Computed values

With DFT-r2SCAN, we obtain for BaHgS<sub>4</sub>Sn (space group #40) a calculated maximum gap around the Fermi energy of 2.323 eV and a calculated energy of the lowest unoccupied state relative to the highest occupied state of 2.323 eV. Experimentally, BaHgS4Sn (Ama2) has a band gap of 2.77 eV (powder). With TASK, we obtain for a neutral oxygen vacancy defect (site 2 of 4) in Na<sub>4</sub>O<sub>4</sub>Ti (space group #2) (36-atom simulation cell) a calculated maximum gap around the Fermi energy of 3.129 eV and a calculated energy of the lowest unoccupied state relative to the highest occupied state of 2.571 eV. With r2SCAN0, we obtain for 1T-Se<sub>2</sub>Sn a calculated maximum gap around the Fermi energy of 2.310 eV and a calculated energy of the lowest unoccupied state relative to the highest occupied state of 2.310 eV. As measured, it has a band gap of 0.97 eV (CdI2 type, single crystal, 300 K, indirect, forbidden transitions, optical absorption edge). Calculations on a sheet of Ga2SeS with DFT-r2SCAN yield a calculated maximum gap around the Fermi energy of 2.662 eV and a calculated energy of the lowest unoccupied state relative to the highest occupied state of 2.662 eV.